Calculated properties

With v2-sregTM, we obtain for PtNi4 in I4/m (+2.4% biaxial strain in the (001) plane) a magnetic moment of 0.6 μB/atom.
Calculations on V3S2Te4 in P3m1 with rev-vdW-DF2 yield a magnetic moment of 0.2 μB/atom.
With HSE, we obtain for trigonal Rh7Ni2 in P-31m a magnetic moment of 0.5 μB/atom.
With rSCAN, we obtain for tetragonal MnGaGe in P4/nmm (biaxial ε∥ = +1.2%, (001) plane) a magnetic moment of 0.9 μB/atom. In the lab, unstrained MnGaGe (Cu2Sb type, P4/nmm) shows a saturation moment per atom of 0.553 μB.
Calculations on cubic BaFeO3 in Pm-3m (+2.4% uniaxial strain along [001]) with LDA+U yield a magnetic moment of 0.8 μB/atom. In the lab, unstrained BaFeO3 (cubic perovskite, Pm-3m) shows a saturation moment per atom of 0.7 μB (powder, in a saturating field, magnetisation).
With r²SCAN, we obtain for tetragonal V2O5 in I4/mmm (constrained to the Nb2O5 lattice) a magnetic moment of 0.0 μB/atom.
With r²SCAN, we obtain for cubic TmIn3 in Pm-3m a magnetic moment of 0.4 μB/atom.
Calculations on cubic CoNiAl2 in Fm-3m (constrained to the NiAgAl2 lattice) with r²SCAN yield a magnetic moment of 0.4 μB/atom.
With LDA, we obtain for cubic FeIr2Ga in Fm-3m (pressure: 6 GPa) a magnetic moment of 1.0 μB/atom.
Calculations on VPtGa in Cmcm (-1.5% uniaxial strain along [010]) with HSE12s yield a magnetic moment of 0.0 μB/atom.
Calculations on monoclinic CrInTe4 in P2/m (-1.5% [010] uniaxial strain) with GGA-PBEsol yield a magnetic moment of 0.0 μB/atom.
With rVV10, we obtain for tetragonal CrFe5Pd2 in I4/mmm (constrained to the CrFe5Cu2 lattice) (remark: doubtful) a magnetic moment of 0.8 μB/atom.